formula & symmetry & system & method & volume [Å³ per atom] & observed \\
\hline
tetragonal TiNi2Al3 & P4/mmm, #123 & - & r2SCAN & 13 & - \\
δ′-niobium(III) nitride & P63/mmc, #194 & -1.5% uniaxial strain along [1-100] & r2SCAN & 11 & unstrained NbN (P63/mmc): volume 10.55 Å³/atom (diffraction) \\
triclinic Cd4ZnHgSe6 & P1, #1 & - & GAM & 31 & - \\
AlTaO4 & P2/c & - & PET-MAD-S 1.6 (machine-learned potential) & 10 & AlTaO4 (C2/m): volume 11.73 Å³/atom (diffraction) \\
orthorhombic BeHgZnS3 & Imm2, #44 & +1.5% biaxial strain in the (100) plane & r2SCAN+D4 & 20 & - \\
orthorhombic SiSSe & Ima2, #46 & at 2 GPa & rVV10 & 24 & - \\
beta-trilithium antimonide & - & - & r2SCAN & 17 & volume 17.75 Å³/atom (diffraction) \\
trigonal BaLaPd2P2 & P-3m1, #164 & at 3 GPa & r2SCAN+SOC & 22 & - \\